Calculated properties

hexagonal CHf2Si (P6_3/mmc), in the Hf2SiN lattice
functional: MACE-MPA-0 (machine-learned potential)
lowest Γ-point phonon frequency excluding acoustic modes (imaginary reported as negative): 65.54 cm-1

Hf2Sn2O (P4/mmm)
functional: MACE-MPA-0 (machine-learned potential)
atomic volume: 20.2 Å3/atom

1T-vanadium(IV) telluride (P-3m1), -4.5% (0001) biaxial strain, out-of-plane dimension fixed
functional: HSE06+D3(BJ)
mean density of states in a window of roughly ±0.2 eV centred on EF: 0.368 states/eV per atom
spin polarization P close to the Fermi level: 49.12 %
largest on-site spin moment: 1.759 μB
E_strain: 40.99 meV per atom
average of the two in-plane principal stresses (tension taken as positive): -7.072 GPa

LiSbS (C2/m), at 3 GPa
functional: HSE
lowest Γ-point phonon frequency excluding acoustic modes (imaginary reported as negative): 68.25 cm-1

cubic ordered Cd0.25Zn0.75S (P-43m)
functional: GGA-PBEsol
lowest Γ-point phonon frequency excluding acoustic modes (imaginary reported as negative): 69.10 cm-1
lattice thermal conductivity (κxx + κyy + κzz)/3 at 300 K: 16.12 W/(m·K)
average κL at 300 K (isotopically pure): 17.22 W/(m·K)

rhombohedral As4B2Ga3Sb (R3m)
functional: r²SCAN
atomic volume: 20.2 Å3/atom

tetragonal AgPdY2 (P4/mmm)
functional: LDA+U
remark: doubtful
mean density of states in a window of roughly ±0.2 eV centred on EF: 0.714 states/eV per atom

Sr2Pd2Au2Si3Ge (C2)
functional: GAM
mean density of states in a window of roughly ±0.4 eV centred on EF: 0.431 states/eV per atom
enthalpy of mixing ΔH_mix from the I-4m2 end members SrPdAuSi2 and SrPdAuGe2: 2.785 meV per atom

tetragonal RhTiZr2 (P4/mmm)
functional: LAK
computed energy gap: 0.00 eV

rhombohedral Cd4MgSeTe4 (R3m)
functional: PET-OMat-S (machine-learned potential)
heat of formation: -0.57 eV/atom

MgCN2 (R-3m)
functional: HSE
computed energy gap: 5.05 eV

trigonal Fe2O6Sr (P-31m)
functional: GGA-PBEsol
remark: not the ground state
stiffness matrix element C44: 43.30 GPa
highest zone-center phonon frequency of the computed cell: 679.4 cm-1
largest on-site spin moment: 2.179 μB
Poisson's ratio νH in the Hill approximation: 0.316
longitudinal sound speed in the polycrystalline material: 6.295 km/s
aggregate shear-wave velocity VS: 3.264 km/s

monoclinic LaNbS4 (C2/c)
functional: HSE
computed energy gap: 1.16 eV

Ba4Si2Se3S5 (P1)
functional: r²SCAN
heat of formation: -1.82 eV/atom

tetragonal copper cadmium germanium sulfide (I-42m)
functional: r²SCAN
stiffness matrix element C33: 94.84 GPa
stiffness matrix element C44: 40.33 GPa
Poisson's ratio νH in the Hill approximation: 0.329
longitudinal sound speed in the polycrystalline material: 5.031 km/s
aggregate shear-wave velocity VS: 2.538 km/s
θD from elastic constants: 313.2 K

monoclinic ordered HfTe0.5Se0.5 (Pc)
functional: MS-B86bl
atomic volume: 21.2 Å3/atom

rhombohedral O6Sc3Y (R-3)
functional: r²SCAN
atomic volume: 12.7 Å3/atom

cubic AsPdZn (F-43m)
functional: LDA
computed energy gap: 0.00 eV

rhombohedral ordered Ga0.625Al0.375P (R3m)
functional: PET-OMAD-S (machine-learned potential)
atomic volume: 20.2 Å3/atom

rhombohedral B2CdO6Si (R-3)
functional: GGA-PBEsol
static dielectric constant: 9.4

NbTaMo4 (Cmm2)
functional: GGA-PBEsol
atomic volume: 16.0 Å3/atom

trigonal H6IrPbRb (P3m1)
functional: PET-OMAD-S (machine-learned potential)
atomic volume: 14.6 Å3/atom

monoclinic ClCsF2 (C2/m)
functional: r²SCAN
electron effective mass m*: 1.58 m_0

InAl3As2Sb2 (R3m), -1.5% biaxial strain in the (0001) plane
functional: GGA-PBEsol
remark: without LO-TO splitting
top zone-centre optical mode: 365 cm-1

cubic MoScV4 (F-43m)
functional: r²SCAN
atomic volume: 15.1 Å3/atom

Ge7C (Amm2)
functional: SOGGA
atomic volume: 19.6 Å3/atom

Sn2Zn2Se3Te (Cm)
functional: GGA-PBEsol
remark: without LO-TO splitting
top zone-centre optical mode: 212 cm-1

LiPd2Cu9 (P-3m1)
functional: mBEEF
mean density of states in a window of roughly ±0.4 eV centred on EF: 0.301 states/eV per atom
enthalpy of mixing ΔH_mix from the Pm-3m end members PdCu3 and LiCu3: -12.93 meV per atom

monoclinic N4NbO4Ta3 (Cm)
functional: r²SCAN
average distance from Ta to its 6 nearest neighbors: 2.059 Å
average distance from Nb to its 6 nearest neighbors: 2.048 Å

tetragonal NbO4Sr2 (I4/mmm), in the Ba2NbO4 lattice
functional: GGA-PBEsol
mean density of states in a window of roughly ±0.2 eV centred on EF: 0.462 states/eV per atom

tetragonal C3GeSi4 (I-42m), [110] axis strained uniaxially by -0.5%
functional: HSE
computed direct band gap: 0.785 eV
E_strain: 0.353 meV per atom
uniaxial stress (tension positive): -1.772 GPa

rhombohedral arsenic(III) selenide (R-3m), +3.6% isotropic strain within the (0001) plane
functional: optPBE-vdW
atomic volume: 25.1 Å3/atom
experimental value: unstrained As2Se3 (P21/c): volume = 25.62 Å³/atom (diffraction)